Calculated properties

At the mBJ level, NaLi$_{2}$MoF$_{6}$ [R$\bar{3}$, #148] shows a computed band gap of 4.59 eV.

According to HSE12s+SOC, Mg$_{4}$PdSn [I422, #97] (in the unit cell of Mg$_{4}$PdAl) has a computed band gap of 0.00 eV.

At the HISS level, TiCo$_{2}$Al$_{3}$ [P4/mmm, #123] shows a computed band gap of 0.00 eV.

When unstrained AgInO2 (3-layer polytype, R-3m) is measured, the band gap is 2.1 eV (powder, diffuse reflectance). At the DFT-HSE06 level, 3R-silver indium oxide ((11$\bar{2}$0)-plane biaxial strain: -1.6%) shows a computed band gap of 1.69 eV.

According to DFT-HSE06, AgCaCoH6 [F-43m] has a computed band gap of 3.48 eV.

At the DFT-r2SCAN level, AlSnSbTe4 [R3m] shows a computed band gap of 0.00 eV.

According to GW (G0W0 from r2SCAN), MgCu$_{2}$GeTe$_{4}$ [I$\bar{4}$2m, #121] has a computed band gap of 0.66 eV.

According to DFT-HSE06, Be$_{3}$ZnS$_{2}$Se$_{2}$ [R3m, #160] ((0001)-plane biaxial strain: -4.5%) has a computed band gap of 1.87 eV.